{"formula": "Cd5Hg2S6Se", "sg": "Imm2", "case": "+2% uniaxial strain along [100], other dimensions held", "xc": "DFT-HSE06", "remark": "without LO-TO splitting", "highest zone-center phonon frequency [cm⁻¹]": 282}
{"formula": "L12 TaRh3", "sg": "Pm-3m", "case": "-2.4% uniaxial strain along [001]", "xc": "PET-OMAD-S (machine-learned potential)", "remark": "without LO-TO splitting", "highest zone-center phonon frequency [cm⁻¹]": 232}
{"formula": "tantalum diselenide (TaSe2)", "sg": "R-3m", "case": "+2.25% shear strain between [1-100] and [11-20]", "xc": "rev-vdW-DF2", "remark": "without LO-TO splitting", "highest zone-center phonon frequency [cm⁻¹]": 260}
{"formula": "NbNi3", "sg": "Pmmn", "case": "-1.6% biaxial strain in the (010) plane", "xc": "DFT-PBEsol", "remark": "without LO-TO splitting", "highest zone-center phonon frequency [cm⁻¹]": 289}
{"formula": "V2RhC", "sg": "R3m", "xc": "PET-OMAD-S (machine-learned potential)", "remark": "without LO-TO splitting", "highest zone-center phonon frequency [cm⁻¹]": 747}
{"formula": "CdSiN2", "sg": "I-42d", "case": "-2.4% biaxial strain in the (001) plane", "xc": "DFT (LDA)", "remark": "without LO-TO splitting", "highest zone-center phonon frequency [cm⁻¹]": 926}
{"formula": "wurtzite indium(III) arsenide", "case": "+1% uniaxial strain along [11-20]", "xc": "GFN1-xTB (tight binding)", "remark": "without LO-TO splitting", "highest zone-center phonon frequency [cm⁻¹]": 231, "observed": "InAs (P63mc): highest zone-centre phonon 217.2 cm⁻¹ (nanostructure, 78 K, Raman scattering)"}
{"formula": "Rb2HfIBr5", "sg": "I4mm", "case": "+0.75% shear strain between [110] and [001]", "xc": "DFT-r2SCAN", "remark": "without LO-TO splitting", "highest zone-center phonon frequency [cm⁻¹]": 200}